Compound, Symmetry, System, Theory, E_form [eV/atom], measured
NaAl(CO3)(OH)2 (dihydroxyaluminum sodium carbonate), Imma, -, HSE06, -1.9, "formation enthalpy -1963 kJ/mol (powder, 298 K, HCl solution calorimetry)"
RbMgAlF6, P4mm, -, HSE06, -3.5, -
Cu2MgO4, C2/m, -, r2SCAN, -1.2, -
ordered Mg2.5Cd0.5Bi2, R3m, -, r2SCAN, -0.2, -
SrRh2Sb2, P3_221, -, PBEsol, -0.6, -
Ar2LaMoF6, Fm-3m, -, r2SCAN+U, -2.8, -
YScCl3, C2/m, -, HSEsol, -2.0, -
CsTl2Au3Te3, R-3c, spin polarisation off, r2SCAN+rVV10, -0.4, -
LiCr2F6, P4_2nm, -, r2SCAN, -3.0, -
ZrV2, P6_3/mmc, spin polarisation off, r2SCAN, 0.1, -
V2SiO4, Fd-3m, -, PBE, -2.0, -
cubic strontium disilicide, -, -, PBE, -0.4, "SrSi2 (I41/amd): formation enthalpy -120.9 kJ/mol, or -0.4177 eV/atom (298 K, Knudsen effusion mass spectrometry and weight loss)"
CaAl4, I4/mmm, -, r2SCAN, -0.2, -
Co4B6O13, I-43m, -, r2SCAN+U, -2.2, -
Fe2Se5, Cmm2, -, r2SCAN, -0.2, -
Nb2Rh6B, P4/mmm, -, r2SCAN, -0.5, -
Cs2Mn3S4, C222, -, r2SCAN, -1.3, -
In2S3 (indium sulfide), C2/m, -, r2SCAN, -0.7, In2S3 (I41/amd): formation enthalpy -355.8 kJ/mol (298 K)
LiCuNbBr7, C2/m, -, r2SCAN+rVV10, -1.0, -
K3O(NO2), Pmm2, -, r2SCAN+rVV10, -1.1, -
BaHfF6 (barium hexafluorohafnate), P-31c, -, HSE06, -4.0, -
Fr2GeTe5, I4/mcm, spin polarisation off, r2SCAN+rVV10, -0.6, -
Sr2Co17, R-3m, -, PBE, 0.1, -
Cs2SbCl6, Fm-3m, -, PBE, -1.4, -
RaBaHf2O6, P6_3/mmc, -, HSE06, -3.3, -
Ti4MoAl5, P4/m, -, r2SCAN, -0.4, -
matlockite-type SrClF, P4/nmm, -, HSE06+D3, -3.6, -
Ca2TiGeO6, R-3, -, HSE06, -2.8, -
YMnAsO, P4/nmm, -, r2SCAN, -2.2, -
AuICl, I-42d, -, rev-vdW-DF2, -0.2, -
PbSeS12, Cm, -, PBE, 0.0, -
MnFe2GaN4, I-42m, -, r2SCAN, -0.3, -